C₁₀H₂CuF₁₂O₄ in P1̄, under 3 GPa | DD-r2SCANH | theoretical band gap: 5.58 eV
Fe1 La1 O3 in R3̄c, two-up, two-down spin sequence | HSE12s | net moment: 0.00 μB/atom; vs observed: Fe1 La1 O3 (orthorhombic perovskite, Pnma): saturation moment per atom = 0.0088 μB (single crystal, in a saturating field, weak ferromagnetic moment of canted antiferromagnet)
PtSnSe3 in C2/m, +3.6% shear strain between [100] and [010] | rev-vdW-DF2 | hole mass (harmonic mean over directions): 1.306 m_e | energy relative to the unstrained cell: 0.723 meV/atom | shear stress: 0.241 GPa
AlB2N3 in C2/m, at 1.5 GPa | rev-vdW-DF2 (remark: doubtful) | hole mass (harmonic mean over directions): 1.025 m_e
Ag6 Ti1 Y2 in P6/mmm | HSE06 hybrid DFT (remark: doubtful: it includes the strain energy of another functional's geometry) | energy of formation: 0.00 eV/atom
Ag1 Pt2 Ru3 in Cm, (001) biaxial strain, ε = -1% | r2SCAN meta-GGA | volume: 14.5 Å³/atom
moganite (SiO₂) in C2/c, (010) biaxial strain, ε = -1.6% | r2SCAN meta-GGA | volume: 12.3 Å³/atom; vs observed: unstrained SiO2 (C2/c): volume = 12.67 Å³/atom (298 K, diffraction)
CaCl2-type PtO₂ | HSE06 hybrid DFT | theoretical band gap: 2.10 eV; vs observed: PtO2 (P-3m1): band gap = 1.8 eV (nanostructure, quoted from Jin et al.)